First-principles data

At the MACE-MPA-0 (machine-learned potential) level, Ag$_{2}$CdGeS$_{4}$ [I-4] (+0.75% biaxial strain in the (001) plane) (remark: without LO-TO splitting) shows a highest-frequency Γ mode without LO–TO splitting of 330 cm-1.
Measurements on BaO (Fm-3m) find a highest zone-centre phonon of 146 cm⁻¹ (infrared TO mode). At the PBEsol level, rock-salt BaO [Fm-3m] (remark: without LO-TO splitting) shows a highest-frequency Γ mode without LO–TO splitting of 78 cm-1.
At the r2SCAN level, MgGeAs$_{2}$ [I-42d] (remark: without LO-TO splitting) shows a highest-frequency Γ mode without LO–TO splitting of 293 cm-1.
At the HSE06 level, BaPt$_{3}$ intermetallic [R-3m] (-4.5% uniaxial strain along [11-20]) (remark: without LO-TO splitting) shows a highest-frequency Γ mode without LO–TO splitting of 201 cm-1.
At the PBEsol+U level, copper thallium aluminum sulfide (Cu$_{2}$TlAlS$_{4}$) [I-42m] (remark: without LO-TO splitting) shows a highest-frequency Γ mode without LO–TO splitting of 455 cm-1.
At the HSE06 level, Cd$_{3}$SnS$_{3}$Te [R3m] (on the lattice of Cd3ZnS3Te) (remark: without LO-TO splitting) shows a highest-frequency Γ mode without LO–TO splitting of 294 cm-1.
At the PBEsol level, magnesium beryllium zinc selenide (MgBeZn$_{2}$Se$_{4}$) [R3m] (on the lattice of MgBeZn2S4) (remark: without LO-TO splitting) shows a highest-frequency Γ mode without LO–TO splitting of 596 cm-1.
At the SevenNet-l3i5 (machine-learned potential) level, ruthenium tungsten oxide (Ru$_{3}$WO$_{8}$) [Immm] (remark: without LO-TO splitting) shows a highest-frequency Γ mode without LO–TO splitting of 733 cm-1.
At the PBEsol level, Hf$_{2}$MoPt intermetallic [Fm-3m] (remark: without LO-TO splitting) shows a highest-frequency Γ mode without LO–TO splitting of 197 cm-1.
According to HSE06, strontium copper germanide (SrCuGe) [P6$_{3}$/mmc] (remark: without LO-TO splitting) has a highest-frequency Γ mode without LO–TO splitting of 213 cm-1.
According to SOGGA, silver mercury gallium selenide (AgHg$_{2}$GaSe$_{4}$) [I-42m] (remark: without LO-TO splitting) has a highest-frequency Γ mode without LO–TO splitting of 233 cm-1.
According to EAM (force field), Co$_{4}$Ni$_{5}$ intermetallic [I4/mmm] (remark: without LO-TO splitting) has a highest-frequency Γ mode without LO–TO splitting of 274 cm-1.
At the r2SCAN level, lithium mercury chloride (Li$_{2}$HgCl$_{4}$) [I-42m] (at 0.5 GPa) (remark: without LO-TO splitting) shows a highest-frequency Γ mode without LO–TO splitting of 365 cm-1.
According to SevenNet-l3i5 (machine-learned potential), palladium platinum hydride (PdPtH$_{6}$) [R-3] (-1.6% biaxial strain in the (10-10) plane) (remark: without LO-TO splitting) has a highest-frequency Γ mode without LO–TO splitting of 1580 cm-1.
According to r2SCAN+D3(BJ)-ATM, Fr$_{2}$K$_{2}$OI$_{2}$ [I4/mmm] (remark: without LO-TO splitting) has a highest-frequency Γ mode without LO–TO splitting of 256 cm-1.
According to r2SCAN, Au2InGaTe4 [I-42m] (on the lattice of Ag2InGaTe4) (remark: without LO-TO splitting) has a highest-frequency Γ mode without LO–TO splitting of 197 cm-1.